First-principles data

Task: estimate the PET-OMat-S (machine-learned potential) result for Al2NP (P3m1).
Answer: atomic volume 15.2 Å^3/atom

Q: What does PET-OMAD-S (machine-learned potential) give for Ge2PbPd4Sn (Cc)?
A: The atomic volume is 17.8 Å^3/atom.

Q: What does LDA give for NiCu2Au (P2/m)?
A: The atomic volume is 12.2 Å^3/atom.

Q: What does r²SCAN give for NbN (I41md)?
A: The atomic volume is 10.9 Å^3/atom.
When NbN (Fm-3m) is measured, the volume is 10.52 Å³/atom (diffraction).

Task: estimate the MACE-MPA-0 (machine-learned potential) result for ferroelectric LiNbO3.
Answer: atomic volume 11.2 Å^3/atom
Experiment gives it a volume of 10.61 Å³/atom (293 K, diffraction).

Task: estimate the PBE result for K2AgAs (Cmcm).
Answer: atomic volume 30.9 Å^3/atom
When K2AgAs (C2221) is measured, the volume is 29.86 Å³/atom (diffraction).

Q: What does PET-MAD-S 1.6 (machine-learned potential) give for MoW (Cmmm)?
A: The atomic volume is 15.9 Å^3/atom.

Task: estimate the SevenNet-l3i5 (machine-learned potential) result for AlO3Sc (C2/m).
Answer: atomic volume 10.7 Å^3/atom
In experiments on AlO3Sc (Pnma), the volume is 9.30 Å³/atom (283 K, diffraction).

Q: What does PBEsol give for AlCdInO4 (R3m)?
A: The atomic volume is 12.2 Å^3/atom.

Q: What does PBE give for Cd4Se3Te (P-43m)?
A: The atomic volume is 31.4 Å^3/atom.

Task: estimate the PBEsol result for Al4CuRu (I422).
Answer: atomic volume 15.1 Å^3/atom

Q: What does PBEsol give for FeNiV6 (Pm-3)?
A: The atomic volume is 12.1 Å^3/atom.

Q: What does PBEsol give for In2GaAlSb3As (Amm2)?
A: The atomic volume is 30.0 Å^3/atom.

Task: estimate the PBEsol result for In2AlBP4 (Cm).
Answer: atomic volume 20.1 Å^3/atom

Q: What does r²SCAN give for Al6As3P2Sb (Cm)?
A: The atomic volume is 23.0 Å^3/atom.

Task: estimate the PBEsol result for Al4AsP3 (Pm-3m).
Answer: atomic volume 16.5 Å^3/atom